When monoclinic Cs3DyEr2Se6 (space group C2/m, no. 12) is calculated with r2SCAN+rVV10, the volume is 31.4 Å³/atom.
When tetragonal Y2PdCu4Ga3 (space group P-4m2, no. 115) is calculated with r2SCAN meta-GGA, the volume is 16.9 Å³/atom.
We ran r2SCAN meta-GGA on Rb2Mg5P4 (space group Cmcm) and found that its volume is 23.5 Å³/atom.
When orthorhombic RbBeMnS3 (space group Cmcm, no. 63) is calculated with r2SCAN meta-GGA, the volume is 21.4 Å³/atom.
When VMn5Ga4 (space group P4/mmm) is calculated with r2SCAN meta-GGA, the volume is 14.3 Å³/atom.
When orthorhombic SmCrS3 (space group Pnma, no. 62) is calculated with r2SCAN meta-GGA, the volume is 18.7 Å³/atom.
We ran r2SCAN meta-GGA on hexagonal Ta2Fe3Al (space group P63/mmc, no. 194) and found that its volume is 13.7 Å³/atom.
We ran r2SCAN meta-GGA on monoclinic La2PtZn (space group P21/m, no. 11) and found that its volume is 26.4 Å³/atom.
When orthorhombic V3Ru2Pt3 (space group Immm, no. 71) is calculated with r2SCAN meta-GGA, the volume is 14.2 Å³/atom.
When monoclinic Ir2Al9 (space group P21/c, no. 14) is calculated with r2SCAN meta-GGA, the volume is 16.1 Å³/atom. In experiments on Ir2Al9 (P21/c), the volume is 16.23 Å³/atom (diffraction).
We ran r2SCAN meta-GGA on tetragonal Ti3Mn (space group P4/mmm, no. 123) and found that its volume is 15.3 Å³/atom.
When trigonal ZrTiCr4 (space group P-3m1, no. 164) is calculated with r2SCAN meta-GGA, the volume is 14.4 Å³/atom.
We ran r2SCAN+U on monoclinic Cd2PtPuO6 (space group C2/m, no. 12) and found that its volume is 14.4 Å³/atom.
When monoclinic Y3NiPd2 (space group P21/m, no. 11) is calculated with r2SCAN meta-GGA, the volume is 21.6 Å³/atom.
We ran r2SCAN+rVV10 on monoclinic Cs2PaI2Br4 (space group C2/m, no. 12) and found that its volume is 40.2 Å³/atom.
We ran r2SCAN+rVV10 on hexagonal Sr2Au2BiAs (space group P-6m2, no. 187) and found that its volume is 26.9 Å³/atom.
We ran r2SCAN+rVV10 on tetragonal Yb3SbI2Br (space group P4/mmm, no. 123) and found that its volume is 33.3 Å³/atom.
When tetragonal Sc5Fe2Ag (space group I4/mcm, no. 140) is calculated with r2SCAN meta-GGA, the volume is 20.1 Å³/atom.
We ran r2SCAN+rVV10 on monoclinic Cs3RbAu2Sb2 (space group Pm, no. 6) and found that its volume is 39.8 Å³/atom.
When monoclinic Zr3NiBi (space group P21/m, no. 11) is calculated with r2SCAN meta-GGA, the volume is 21.3 Å³/atom.
When rhombohedral C60 polymer (C) is calculated with r2SCAN+rVV10, the volume is 9.9 Å³/atom. Measurements on C (R-3m) find a volume of 9.95 Å³/atom (diffraction).
We ran r2SCAN+rVV10 on trigonal EuY2Se3 (space group P-3m1, no. 164) and found that its volume is 24.9 Å³/atom.
When monoclinic ZnC4N2H4I2 (space group P21/m, no. 11) is calculated with r2SCAN+rVV10, the volume is 16.4 Å³/atom. Experiment gives it a volume of 16.81 Å³/atom (170 K, diffraction).
We ran r2SCAN meta-GGA on tetragonal Rh2IrCu (space group P4/mmm, no. 123) and found that its volume is 13.3 Å³/atom.